With vdW-DF3-opt2, we obtain for the (010) surface of Cd4HgTe5 (Cm) (9.2 Å film) a theoretical lowest direct band-gap energy E_dir of 1.099 eV. Experiment gives bulk Cd4HgTe5 (alloy, F-43m) a band gap of 1.05 eV (300 K, optical transmission).
Calculations on the CdSnWO₆(100) surface (P4₂nm) (film thickness 4.8 Å) with HSE06 yield a surface formation energy of 0.7 J m⁻².
Calculations on ordered Sn₀.₂₅Ge₀.₅Si₀.₂₅S₂ (P2) with r2SCAN yield a modulus of rigidity (Hill average) of 15.04 GPa, a Hill-averaged Young's modulus of 36.98 GPa, a Poisson's ratio νH in the Hill approximation of 0.230, a polycrystalline P-wave velocity of 3.746 km s⁻¹, a vt (polycrystal) of 2.220 km s⁻¹ and an elastic-constant Debye temperature TD of 250.8 K.
Calculations on HfRhCoGa (F-43m) with r2SCAN yield a total magnetic moment per atom of 0.3 μ_B/atom.
With r2SCAN, we obtain for Sr2CuP2O8 (C2/m) (remark: not the ground state) an a-axis length of 11.54 Å, a unit-cell edge length b of 5.081 Å and a lattice parameter c of 6.577 Å. In experiments on it, a = 11.496, b = 5.069, c = 6.566 Å (monoclinic, powder X-ray diffraction, on the paper's own axes).
With MACE-MPA-0 (machine-learned potential), we obtain for Ag₂ZnAlTe₄ (C2) a mean atomic volume of 32 Å³ per atom.
With r2SCAN, we obtain for a neutral Ta vacancy (site 2 of 2) in HfTa3C4 (I4/mmm) (32-atom cell) a DOS near EF (about ±0.4 eV) of 0.232 states/eV per atom.
With PBEsol, we obtain for the ordered Cd₀.₅Zn₀.₅Se₀.₇₅Te₀.₂₅(112̄0) surface (R3m) (film thickness 10.5 Å) a surface formation energy of 0.3 J m⁻².
With LDA, we obtain for a (010) film of Y2IrGe (about 8 Å thick (on the ordered crystal's own axes)) a theoretical Eg of 0.0 eV.
Calculations on a two-dimensional (2D) nanosheet of vanadium(IV) selenide with PBEsol+SOC yield a CBM depth below vacuum of 5.5 eV.
Calculations on La₂CuGa₄Al₃ (C222) with optB88-vdW yield a DOS near EF (about ±0.4 eV) of 0.297 states/eV per atom.
Calculations on the LaScP₂(101̄0) surface (R3̄m) (film thickness 11.5 Å) with PBEsol yield a DOS near EF (about ±0.2 eV) of 0.503 states/eV per atom.
With HISS, we obtain for YZn₂Ge₂ (Cmcm) a DOS near EF (about ±0.2 eV) of 0.220 states/eV per atom.
Calculations on the GaAl₂AsSb₂(100) surface (I4̄m2) (film thickness 8.5 Å) with PBEsol+D3(BJ) yield a CBM depth below vacuum of 4.1 eV.
With HSE06, we obtain for a neutral phosphorus self-interstitial in BaRu₂AsP (I4mm) (pure-element reservoirs, 25-atom supercell) (remark: doubtful: it includes the strain energy of another functional's geometry) a defect formation energy of 0.4 eV.
With r2SCAN, we obtain for the BaFe₂Si₂(100) surface (I4/mmm) (film thickness 8.1 Å) (remark: doubtful: the cells may be in different spin or electronic states, so their differences needn't come from the stated change) a surface formation energy of 0.6 J m⁻².